orthorhombic Fe6Dy3Ge5 (space group Immm) | r2SCAN meta-GGA | density 8.49 g/cm^3 | energy relative to the most stable decomposition products 67 meV atom⁻¹ | density of states at the Fermi energy 0.31 per eV per atom
ferroelectric TaLiO3 | G0W0 with spin-orbit coupling | theoretical energy band gap 5.77 eV [experimental value: band gap 4.8 eV]
Mg2SnGeN4 (space group I-42m) | r2SCAN meta-GGA | magnetic moment 0.00 μB per atom
tetragonal MgGeN2 (space group I-42d) | r2SCAN meta-GGA | theoretical lowest direct bandgap 3.13 eV [experimental value: MgGeN2 (Pna21): band gap 4.28 eV (film, optical transmittance)]
cubic TiSiO4 (space group F-43m) | r2SCAN meta-GGA | density 1.89 g/cm^3 | energy relative to the most stable decomposition products 81 meV atom⁻¹
pseudobrookite TiFe2O5 | r²SCAN+U | E(lowest non-altermagnetic order) − E(lowest altermagnetic order) -89.9 meV per magnetic atom
K3I2Br (space group P-3m1) | AFQMC on cohesion (against r²SCAN) | AFQMC correction to the cohesive energy 0.10 eV/atom
orthorhombic FeMnB2 (space group Amm2) | r2SCAN meta-GGA | magnetic moment 1.10 μB per atom [experimental value: FeMnB2 (alloy, Pnma): saturation moment per atom 0.6816 μB (magnetometry)]
monoclinic CdAg2SiTeS3 (space group Cm) | HSE06 hybrid DFT | theoretical energy band gap 1.50 eV
orthorhombic Co2LaGeN(132) surface (space group Cmcm) | r2SCAN meta-GGA | surface formation energy 1.36 J/m²
tetragonal Al2CuAsSe2 (space group I-4m2) | HSE06 hybrid DFT | theoretical energy band gap 1.85 eV
rhombohedral PaCF (space group R-3m) | HSE06 hybrid DFT | theoretical energy band gap 1.39 eV
rhombohedral Y4GeS3 (space group R-3m) | GGA-PBEsol | magnetic moment 0.00 μB per atom
orthorhombic AlInZnO4(110) surface (space group Cmcm) | r2SCAN meta-GGA | surface formation energy 1.16 J/m²
CsCl-type GaCo | r2SCAN meta-GGA | heat of formation -0.18 eV/atom [experimental value: formation enthalpy -71 kJ/mol (B2)]
KVN2 (space group Fd-3m) | r2SCAN meta-GGA | V/N 17.3 Å^3/atom